We ran G0W0 with spin-orbit coupling on β-BiO4Ta and found that its calculated energy gap is 4.12 eV. When it is measured, the band gap is 3.06 eV (powder, UV-vis diffuse reflectance).
When Cl5IrNi (space group C2/c) is calculated with r2SCAN+U+rVV10, the E_form is -0.83 eV/atom.
When C3Sc4 (space group R-3m) is calculated with r2SCAN, the bulk elastic modulus is 105 GPa. In experiments on C3Sc4 (I-43d), the bulk modulus is 157 GPa.
We ran r2SCAN on LaO6Pd2V (space group Pnma) and found that its cell volume per atom is 14.3 Å³ per atom.
We ran r2SCAN+U on BaCoInO4 (space group P21/c) and found that its maximum on-site magnetic moment is 2.83 Bohr magnetons and its μ_0M is 0.00 T.
When the (101) face of NiPd2Zn (space group P4/mmm) is calculated with r2SCAN, the γ_surf is 1.74 J/m2.
When ordered W0.5Mo1.5N3 (space group R3) is calculated with r2SCAN, the cell volume per atom is 10.9 Å³ per atom.
When Nb4S5 (space group Cmc21) is calculated with r2SCAN+rVV10, the total magnetic moment per atom is 0.00 μB/atom.
We ran r2SCAN+U on Fe3KMo2O11 (space group P321) and found that its E_form is -1.77 eV/atom.
When GeNb2O7 (space group Pnma) is calculated with r2SCAN+rVV10, the cell volume per atom is 12.2 Å³ per atom.
When AlAu4Sc2Zn (space group Pmma) is calculated with r2SCAN, the E_form is -0.72 eV/atom.
We ran r2SCAN on Mg3N2 (space group P63/mmc) and found that its total magnetic moment per atom is 0.00 μB/atom.
When RhTe4Zr (space group P2/m) is calculated with r2SCAN+rVV10, the E_form is -0.63 eV/atom.
We ran r2SCAN+rVV10 on Nb3Te5 (space group C2/m) and found that its total magnetic moment per atom is 0.00 μB/atom.
We ran r2SCAN on the (131) surface of Sr3VO6 (space group Cmc21) (remark: may be polar) and found that its γ_surf is 0.64 J/m2.
When NiO6V2 (space group P42/mnm) is calculated with r2SCAN+U, the ρ_calc is 4.84 g/cm³.